Volume, by material and method

RbBO2 (R-3c). Calculations give 16 Å³/atom with PBEsol, 16.09 Å³/atom with PET-MAD (a learned potential that was trained on r2SCAN), at its own relaxed structure and not DFT's, 16.13 Å³/atom with r2SCAN, 14.86 Å³/atom with LDA, 16.09 Å³/atom with r2SCANh, 16.11 Å³/atom with MS2, 16.59 Å³/atom with PBE0 and 16.53 Å³/atom with HSE06. Experiment gives 16.12 Å³/atom (293 K, diffraction).

monoclinic NaHO. Calculations give 9.492 Å³/atom with LDA, 11.27 Å³/atom with SevenNet-0 (machine-learned potential), 11.03 Å³/atom with HSE06, 10.19 Å³/atom with PBE+D3(BJ), 10.88 Å³/atom with AM05, 11.23 Å³/atom with PBE, 10.41 Å³/atom with PBEsol and 10.31 Å³/atom with r2SCAN. Measurements give 10.98 Å³/atom (diffraction).

RbBSe3 (P21/c). Calculations give 25.06 Å³/atom with LDA, 27.7 Å³/atom with r2SCAN, 29.11 Å³/atom with PET-OMat-S (machine-learned potential), 26.43 Å³/atom with r2SCAN+rVV10, 29.17 Å³/atom with SevenNet-l3i5 (machine-learned potential), 29.25 Å³/atom with PBE, 26.31 Å³/atom with PBEsol and 26.07 Å³/atom with PET-MAD-S 1.6+D3(BJ) (machine-learned potential). Experiment gives 26.77 Å³/atom (diffraction).

C3H3O2Br (Cmc21). Calculations give 11.88 Å³/atom with r2SCAN+D4, 11.63 Å³/atom with rVV10, 13.24 Å³/atom with MACE-MPA-0+D3(BJ) (machine-learned potential), 11.56 Å³/atom with r2SCAN+rVV10, 12.25 Å³/atom with HSE06+D3, 11.6 Å³/atom with r2SCAN+D3(BJ) and 11.59 Å³/atom with PBEsol+D4. Measurements give 12.01 Å³/atom (100 K, diffraction) and 12.60 Å³/atom (291 K, diffraction).

reedmergnerite (NaSi3BO8). Calculations give 11.47 Å³/atom with HSE06, 11.82 Å³/atom with PBE, 11.47 Å³/atom with r2SCAN, at 300 K with vibrations, 12.04 Å³/atom with BLYP, 11.63 Å³/atom with PBEsol, at 300 K with vibrations, on the crystal relaxed again in that, 11.31 Å³/atom with r2SCAN, 11.46 Å³/atom with PBE0 and 11.14 Å³/atom with r2SCAN+rVV10. Experiment gives 11.30 Å³/atom (diffraction) and 11.33 Å³/atom (diffraction).

thiospinel CuFeCr4S8. Calculations give 16.75 Å³/atom with SevenNet-l3i5 (machine-learned potential), 16.28 Å³/atom with PBEsol, 17.21 Å³/atom with PBE, 17.41 Å³/atom with MACE-MPA-0 (machine-learned potential) and 17.36 Å³/atom with r2SCAN. Measurements give 17.36 Å³/atom (diffraction).

Pu(IO3)4 (P42/n). Calculations give 14.78 Å³/atom with r2SCAN+rVV10. Measurements give 15.14 Å³/atom (193 K, diffraction).

C16H16CuN2O10 (P-1). Calculations give 9.36 Å³/atom with r2SCAN+rVV10. In the lab it is 10.16 Å³/atom (296 K, diffraction).

K2NaV5O14·5H2O (P-1). Calculations give 11.37 Å³/atom with r2SCAN. Experiment gives 11.33 Å³/atom (298 K, diffraction) and 11.23 Å³/atom (293 K, diffraction).

L12 TaIr3. Calculations give 14.57 Å³/atom with MS2, 15.16 Å³/atom with SevenNet-0 (machine-learned potential), 15.71 Å³/atom with BLYP, 14.34 Å³/atom with LDA, 15.09 Å³/atom with PBE, 14.66 Å³/atom with PBEsol, 14.81 Å³/atom with r2SCAN and 16.16 Å³/atom with vdW-DF2. Measurements give 14.70 Å³/atom (diffraction) and 14.67 Å³/atom (diffraction).

C11H9N3 (P-1). Calculations give 9.46 Å³/atom with r2SCAN+rVV10. Experiment gives 10.06 Å³/atom (150 K, diffraction).

Ba13Sn8Si6As22 (I-42m). Calculations give 29.18 Å³/atom with r2SCAN+rVV10. In the lab it is 29.01 Å³/atom (296 K, diffraction).